Calculated properties

Compound & Symmetry & Method & Remark & Formation energy [eV per atom] & observed \\
\hline
LiCu4S4 & P-3m1 & GGA-PBEsol & - & -0.43 & - \\
YVSe4 & I41/a & r²SCAN & - & -1.12 & - \\
In3Al3Sb2As4 & P3m1 & MS1 & - & -0.30 & - \\
Ni3Au8 & C2/m & SevenNet-0 (machine-learned potential) & - & 0.08 & - \\
GeNbF6 & Fm-3m & GGA-PBEsol & - & -2.56 & - \\
full-Heusler MnCo2Si & - & WC & doubtful: it includes the strain energy of another functional's geometry & -0.49 & formation enthalpy -169 kJ/mol (at 298 K, by direct synthesis calorimetry) \\
NbRu2In & Fm-3m & PET-OMat-S (machine-learned potential) & - & -0.23 & - \\
NaAlTe2 & P-3m1 & PBEsol+D3(BJ) & - & -0.66 & - \\
K2HfPoO6 & Fm-3m & SCAN+rVV10 & - & -2.15 & - \\
CoPtFe6 & P-6m2 & GGA-PBEsol & not the ground state & 0.11 & - \\
AsS2 & P6_3/mmc & PET-MAD-S 1.6 (machine-learned potential) & doubtful: it includes the strain energy of another functional's geometry & 0.34 & - \\
NaAuI6 & P-1 & GGA-PBEsol & - & -0.58 & - \\
Cs2AgBr7 & I4/mmm & r²SCAN & - & -1.10 & - \\
PtCu & Pm-3m & LDA & doubtful: it includes the strain energy of another functional's geometry & -0.08 & - \\
Ge4SiC & P3m1 & GGA-PBEsol & - & 0.42 & - \\
Ag2CdSiSe2Te2 & Pc & PET-OMat-S (machine-learned potential) & - & -0.26 & - \\
InSbCl6 & C2/m & HSE & doubtful: it includes the strain energy of another functional's geometry & -0.93 & - \\
HfTaPt2S8 & P2/m & r2SCAN+D3(BJ) & doubtful: it includes the strain energy of another functional's geometry & -0.92 & - \\
Cu2HgSc2S5 & Cm & r²SCAN & - & -1.11 & - \\
Hf2TaNbCr8 & P-4m2 & AM05 & - & -0.10 & - \\
Ca2Nb2O7 & C2/m & rSCAN & doubtful: it includes the strain energy of another functional's geometry & -3.10 & Ca2Nb2O7 (P21): formation enthalpy -3346 kJ/mol (298.15 K) \\
AgHg2InSe4 & Ama2 & r²SCAN & - & -0.38 & - \\
C6H9BrN2Se2 & C2/c & r2SCAN+D3(BJ) & doubtful: the cell isn't fully relaxed & -0.04 & - \\
Sr3TaN3 & Cmcm & SevenNet-0+D3(BJ) (machine-learned potential) & - & -1.00 & - \\